rhombohedral sodium bismuth sulfide (#166), at the lattice parameters of NaBiSe2 / DD-r2SCANH+SOC / calculated lowest direct band-gap energy E_dir 1.976 eV [observed: NaBiS2 (alloy, Fm-3m): band gap = 1.4 eV (nanostructure, optical absorption)]
NiPt2Cu2Ga (P2/m) / DFT (r2SCAN) / mean interatomic distance between platinum and its 12 nearest neighbouring atoms 2.651 Å
B2 CoGa (Pm-3m), +1% uniaxial strain along [001] / LAK / mean atomic volume 12.0 Å³/atom [observed: unstrained CoGa (Pm-3m): volume = 11.92 Å³/atom (diffraction)]
rhombohedral ZnIn2SnO6 (#146), +2.4% uniaxial deformation along [0001], cell otherwise fixed / r2SCAN+rVV10 / strain energy 4.686 meV atom⁻¹ / σ_uniaxial (tensile > 0) 5.171 GPa
TlSeO3F (P21/m) / hybrid DFT (HSE06) / heat of formation -0.96 eV/atom
tetragonal CdPbAs2 (#115), at the lattice parameters of CdSnAs2 / LAK / density of electronic states g(E) within roughly 0.2 eV on either side of the Fermi level 0.093 states/eV per atom
orthorhombic Sc3Mo (#71) / hybrid DFT (HSE06) / min. optical phonon freq. at Γ (imag. as negative) 41.46 1/cm
tetragonal NaCl2 (#139) / r2SCAN+D4 (remark: without LO-TO splitting) / highest phonon wavenumber at q = 0 (without LO–TO splitting) 465 1/cm
pyrite-type SnO2 (Pa-3), +0.5% uniaxial strain along [111] / DFT-PBEsol (remark: without LO-TO splitting) / highest phonon wavenumber at q = 0 (without LO–TO splitting) 629 1/cm [observed: unstrained SnO2 (rutile, P42/mnm): highest zone-centre phonon = 779.2 cm⁻¹ (powder, Raman)]
PdPt2Sb2 (R-3m) / hybrid DFT (HSE06) / heat of formation -0.56 eV/atom
Cu4SnPbTe6 (Cm) / DFT (r2SCAN) / mean atomic volume 29.2 Å³/atom
tetragonal Pb6ZnTe7 (#139) / DFT-PBEsol / m_e* 0.12 m₀